| Crystal | Symmetry | System | experimental value | Method | Remark | Result |
|---|---|---|---|---|---|---|
| Li2SrSnS4 | I-42m | pressure: 1 GPa | Li2SrSnS4 (I-42m) at ambient pressure: volume = 21.94 Å³/atom (296 K, diffraction) | r2SCAN meta-GGA | - | average volume per atom 21.9 Å³/atom |
| KAuO5 | Ibam | - | - | HSE06@PBE | - | calculated band gap 3.04 eV |
| Ba2MnMoO6 | Fm-3m | under biaxial strain of +4.5% in the (001) plane, other dimensions fixed | - | HSE06 hybrid DFT | - | magnetization M 0.50 μ_B/atom |
| LuAgSn | P-62m | using the ScAgSn cell parameters | - | GGA-PBEsol | - | average DOS within approximately ±0.2 eV of the Fermi level 0.146 states/eV per atom |
| CsScMo2O8 | P-3m1 | uniaxial [1-100] strain of +1%, laterally clamped | - | GGA-PBE | doubtful | directional harmonic mean hole mass ⟨1/mh*⟩⁻¹ 3.491 m₀ |
| Sn7Ge2Si7 | P3m1 | - | - | GFN1-xTB (tight binding) | without LO-TO splitting | highest-frequency Γ mode without LO–TO splitting 450 1/cm |
| Ga5InN6 | P3m1 | - | - | r2SCAN meta-GGA | - | calculated direct gap Eg,dir 1.040 eV |
| BaCaTi2O6 | P4mm | - | - | SevenNet-l3i5 (machine-learned potential) | - | lowest optical-branch frequency at the BZ center (negative for an imaginary mode) 15.98 1/cm |
| SnO | - | two-dimensional crystal | - | GGA-PBEsol | - | ionisation energy 5.51 eV |
| TaV3Si3Ge | Pm | - | - | PET-MAD-S 1.6 (machine-learned potential) | doubtful: it relaxed to a cell whose proportions differ from the given one's by over 8% | polycrystalline shear modulus in the Voigt-Reuss-Hill approximation 80.90 GPa; Hill Young's modulus EH 208.4 GPa; polycrystalline Poisson's ratio ν (Hill average) 0.288; isotropic aggregate VP 6.083 km/s; transverse elastic wave velocity in the polycrystal 3.321 km/s; Debye characteristic temperature from elastic data 458.8 K |
| V3Ru | Fm-3m | - | - | SevenNet-0 (machine-learned potential) | - | average volume per atom 13.4 Å³/atom |
| SnGeSi6 | P-42m | pressure: 1 GPa | - | GW (G0W0@PBE) | - | calculated band gap 0.53 eV |
| InGa | Aem2 | - | - | GGA-PBE | - | average volume per atom 25.3 Å³/atom |
| Ti2S3Se | P3m1 | -1.5% isotropic strain within the (0001) plane | - | rev-vdW-DF2 | - | average volume per atom 19.0 Å³/atom |
| Pt2Si | P-62m | uniaxial strain ∥ [0001]: +1.2% | unstrained Pt2Si (I4/mmm): volume = 15.49 Å³/atom (diffraction) | r2SCAN meta-GGA | - | average volume per atom 14.6 Å³/atom |
| Ni3Fe | Fm-3m | - | - | GGA-PBE | - | mass per unit volume 8.597 g cm⁻³; nearest-neighbor distance averaged over all atoms 2.441 Å; a-axis length 5.638 Å; Fe-site bond length averaged over the 8 nearest neighbours 2.441 Å |